DFT results

Cd2BaP2 (space group P-3m1), -0.8% biaxial strain in the (0001) plane by DFT-PBE -> ΔE vs. the undeformed cell 1.191 meV per atom, mean in-plane normal stress in the tension-positive convention -0.908 GPa
In4P2AsSb (space group Pmm2), +0.75% uniaxial strain along [010] by GFN1-xTB (tight binding) -> volume 28.8 Å3/atom
Pt4NaSb2 (space group R-3m) by PET-OMAD-S (machine-learned potential) -> volume 19.5 Å3/atom
PbZnS2 (space group Pmmn) by DFT (LDA) (remark: without LO-TO splitting) -> ω_max(Γ) 289 cm^-1
Ta2S5 (space group C2/m) by PET-MAD-S 1.6 (machine-learned potential) -> E_f -0.82 eV/atom
VTiGeSi3 (space group C2), -3.6% uniaxial strain along [100], other dimensions held by DFT-PBE -> near-Fermi-level density of states (DOS, window half-width ≈ 0.2 eV) 0.371 states/eV per atom, uniaxial stress (tension positive) -13.03 GPa
InGaSSe, sheet by PET-OMat-S+D3(BJ) (machine-learned potential) (remark: without LO-TO splitting) -> ω_max(Γ) 299 cm^-1
CoTiSi (space group P-62m), -4.5% biaxial strain in the (0001) plane by SCAN -> near-Fermi-level density of states (DOS, window half-width ≈ 0.2 eV) 0.484 states/eV per atom
MoHfO5 (space group Pm), -1.5% biaxial strain in the (001) plane by DFT-PBEsol -> directionally averaged hole effective mass (harmonic mean) 1.875 m₀, ΔE vs. the undeformed cell 5.485 meV per atom, mean in-plane normal stress in the tension-positive convention -4.038 GPa
CaBaF4 (space group P4/mmm), +3% biaxial strain in the (001) plane by DFT-PBE (remark: doubtful) -> directionally averaged hole effective mass (harmonic mean) 2.643 m₀
monoclinic HfO2 (space group P21/c), +3% biaxial strain in the (001) plane by DFT-PBE -> calculated smallest direct gap 3.972 eV; vs measured: unstrained HfO2 (monoclinic, P21/c): smallest direct gap 5.61 eV (powder, 300 K, diffuse reflectance)
Zr2HfCN2 (space group P3m1), -3% biaxial strain in the (11-20) plane, other dimensions held by PBE+rVV10L -> near-Fermi-level density of states (DOS, window half-width ≈ 0.2 eV) 0.276 states/eV per atom